Within PBEsol, a 2D sheet of Br2Pd is found to have a lowest optical-branch frequency at the BZ center (negative for an imaginary mode) of -29.86 cm-1.
Within PBE, NaLiSn4O6 (space group P-3m1) (on the lattice of NaLiTi4O6) (remark: doubtful) is found to have a density of states within about 0.4 eV of the Fermi energy of 0.277 states/eV per atom.
Within PBE, CdMnO6Ti2 (space group #146) (+1.5% biaxial strain in the (0001) plane) is found to have a highest spin magnetic moment among all atomic sites of 4.033 μ_B, a strain energy of 5.209 meV atom⁻¹ and an average in-plane stress (σ_xx + σ_yy)/2 (tensile > 0) of 4.914 GPa.
Al2S3 (space group Cc) was studied in HSE06@PBE, where its calculated VBM–CBM gap equals 3.95 eV. Experiment gives Al2S3 (α, P61) a band gap of 4.1 eV (300 K).
GaInSTe (space group #31) (-3% uniaxial strain along [100]) was studied in RPBE (remark: doubtful), where its electron effective mass m* equals 0.30 mₑ.
Within PBE, O4TiZr (space group #65) (-1.5% uniaxial strain along [001]) is found to have a strain energy of 2.978 meV atom⁻¹ and a tension-positive uniaxial stress of -5.230 GPa.
InGa3O6 (space group Pc) was studied in LDA (remark: doubtful: it includes the strain energy of another functional's geometry), where its formation energy from the elements equals -2.00 eV/atom.
cubic perovskite CsF3Pb was studied in PBE+D3, where its V/N equals 23.2 A^3/atom. Experimentally, it has a volume of 21.77 Å³/atom (diffraction).
Within LDA, AlGa2N3 (space group #119) is found to have a V/N of 10.9 A^3/atom.
Within r2SCAN+rVV10, Hf3S8Sn (space group #164) is found to have a formation energy from the elements of -1.56 eV/atom.
gamma-CuI (space group F-43m) (at 8 GPa) was studied in GW (G₀W₀@PBE), where its calculated minimum direct energy gap equals 2.105 eV. When CuI (F-43m) at ambient pressure is measured, the band gap is 3.1 eV (approximate value).
Cu4GeSiO8 (space group P3m1) was studied in PBEsol, where its magnetization M equals 0.28 Bohr magnetons per atom.
Within r2SCAN+D4, BaSi2 (space group #166) is found to have a density of states within about 0.2 eV of the Fermi energy of 0.295 states/eV per atom.
Within PBE, Ba2Hg3O14Pd7 (space group #12) (+1.2% uniaxial strain along [001]) is found to have a density of states within about 0.4 eV of the Fermi energy of 0.190 states/eV per atom, a strain energy of 0.891 meV atom⁻¹ and a tension-positive uniaxial stress of 1.568 GPa.
Within PBE, Al2O6SrZr (space group #44) (at 3 GPa) is found to have a V/N of 10.4 A^3/atom.
Within PBEsol, Cu2O (space group Pn-3m) (-1.2% biaxial strain in the (110) plane) is found to have an electron effective mass m* of 0.97 mₑ. Experiment gives unstrained Cu2O (Pn-3m) an electron mass of 0.96 m_e.